Within r2SCAN, a (01-2)-oriented surface of triclinic RuSn11Ba4O16 in P1, No. 1 is found to have a specific surface energy of 0.40 J/m².

The neutral Ag vacancy (V_Ag) in orthorhombic GaAgS2 in Pna2_1, No. 33 (Ag-rich growth conditions) was studied in r2SCAN, where its formation enthalpy equals 1.16 eV.

The (012) surface of Sc4GaS2 in Cmcm was studied in r2SCAN+rVV10, where its specific surface energy equals 1.37 J/m².

Within r2SCAN, the (111) surface of Na2NiF4 in Pbam is found to have an ionization energy of 5.41 eV.

cubic Al4YGd in F-43m, No. 216 was studied in r2SCAN, where its ρ equals 4.82 g/cc, its decomposition energy (negative if stable) equals 3 meV/atom, its E_coh equals 4.32 eV per atom and its density of states at the Fermi level equals 0.40 per eV per atom.

Within r2SCAN+rVV10, cubic Pb3SrS4 in Pm-3m, No. 221 is found to have a shear modulus of 32 GPa and a Young's modulus E of 82 GPa.

Within r2SCAN+D4, trigonal Pt2CuTe6 in P-31m, No. 162 is found to have a V/N of 24.5 Å^3/atom.

tetragonal Al5MgLi2 in I4/mmm, No. 139 was studied in r2SCAN, where its ρ equals 2.14 g/cc, its decomposition energy (negative if stable) equals 45 meV/atom, its E_coh equals 2.91 eV per atom and its density of states at the Fermi level equals 0.32 per eV per atom.

triclinic Ni9O10 in P-1, No. 2 was studied in r2SCAN, where its V/N equals 9.3 Å^3/atom.

LaCo3Ga2 in P6/mmm was studied in r2SCAN, where its largest local moment equals 1.81 Bohr magnetons, its μ0M equals 0.00 T, its abs((N_↑ − N_↓)/(N_↑ + N_↓)) at EF equals 0.00 % and its energy advantage of parallel spin alignment over the best alternative arrangement equals -13 meV per magnetic atom.

monoclinic ZrGeTe3 in C2/m, No. 12 was studied in r2SCAN+rVV10, where its heat of formation equals -0.57 eV per atom.

Within r2SCAN, monoclinic Zr48Ge16C in P2, No. 3 (NM calculation) is found to have a ρ of 6.78 g/cc, an E_coh of 5.87 eV per atom and a density of states at the Fermi level of 0.902 per eV per atom.

tetragonal NbO5As in P4/n, No. 85 was studied in HSE06, where its computed energy gap equals 4.74 eV.

A (103)-oriented surface of orthorhombic Sc3Sb2Se in Immm, No. 71 was studied in r2SCAN+rVV10, where its electron work function equals 3.70 eV.

Within r2SCAN, orthorhombic NiFe2B in Pnma, No. 62 is found to have a shear modulus of 89 GPa and a Young's modulus E of 233 GPa.

monoclinic Ga2Ag2SeS3 in C2, No. 5 was studied in a fit to the RPA's screening (on r2SCAN's bands), where its range-separation parameter μ equals 1.26 Å⁻¹.

orthorhombic CdYCsSe3 in Cmcm, No. 63 was studied in r2SCAN+rVV10, where its ρ equals 5.08 g/cc, its decomposition energy (negative if stable) equals -7 meV/atom and its E_coh equals 4.03 eV per atom. Experiment gives it a density of 5.114 g/cm³ (orthorhombic, 153 K, calculated from X-ray cell).

Within r2SCAN, bixbyite In2O3 in Ia-3 (no spin) is found to have a computed direct band gap of 1.66 eV. Measurements on In2O3 (Ia-3) find a band gap of 2.6 eV.

The neutral Cu vacancy (V_Cu) in monoclinic CuIrLi in C2/m, No. 12 was studied in r2SCAN, where its change in net spin moment caused by a single vacancy equals 1.82 Bohr magnetons.

Within r2SCAN, a (001)-oriented surface of orthorhombic ZnNi3Y4 in Pmm2, No. 25 (NM calculation) is found to have a specific surface energy of 0.94 J/m².

A (012)-oriented surface of orthorhombic Cu5Pd5La2 in Pmmm, No. 47 was studied in r2SCAN, where its specific surface energy equals 1.49 J/m².

Interstitial H in Hg5SeS4 in P3m1 was studied in the study of a defect (r2SCAN+rVV10, against HSE06's band edges), where its E_f(defect) at EF = (EV + EC)/2 for the most favorable chemical potentials equals 0.40 eV.

Within HSE06, tetragonal ScAgRa2O4 in P4/mmm, No. 123 is found to have a computed direct band gap of 3.45 eV.

A (021)-oriented surface of monoclinic W8Ti8Tl7NaO40F8 in Cm, No. 8 was studied in r2SCAN, where its specific surface energy equals 0.71 J/m².

Within r2SCAN, rhombohedral SnSc17B36 in R-3m, No. 166 is found to have a shear modulus of 190 GPa and a Young's modulus E of 429 GPa.

Interstitial Ni (Ni_i) in tetragonal CdCuAgGeSe4 in I-4, No. 82 was studied in r2SCAN, against HSE06's band edges, where its donor ionization energy equals 0.25 eV and its deepest defect level measured from the nearest band edge equals 0.25 eV.

Mg8Zr16N23S in Pm (no spin) was studied in r2SCAN, where its ρ equals 5.89 g/cc, its E_coh equals 6.25 eV per atom and its density of states at the Fermi level equals 0.189 per eV per atom.

Within r2SCAN, a (10-13)-oriented surface of hexagonal AlBe3Nb2 in P6_3/mmc, No. 194 is found to have a specific surface energy of 2.59 J/m².

Within r2SCAN, the (10-10) surface of MgCd7O8 in P3m1 is found to have a specific surface energy of 0.91 J/m².

hexagonal SnCu3 in P6_3/mmc, No. 194 was studied in r2SCAN, where its V/N equals 14.0 Å^3/atom. In the lab, SnCu3 (Cmcm) shows a volume of 14.29 Å³/atom (293 K, diffraction).

A (103)-oriented surface of tetragonal Zn2HgMgSe4 in I-42m, No. 121 was studied in r2SCAN, where its specific surface energy equals 0.47 J/m².

A (001)-oriented surface of orthorhombic NiScB2 in Pnma, No. 62 was studied in RPBE, where its E_ads(H) from RPBE equals -0.35 eV, its E_ads(S) from RPBE equals -2.222 eV and its DFT-RPBE ΔΔE_ads(H − S) equals 1.87 eV.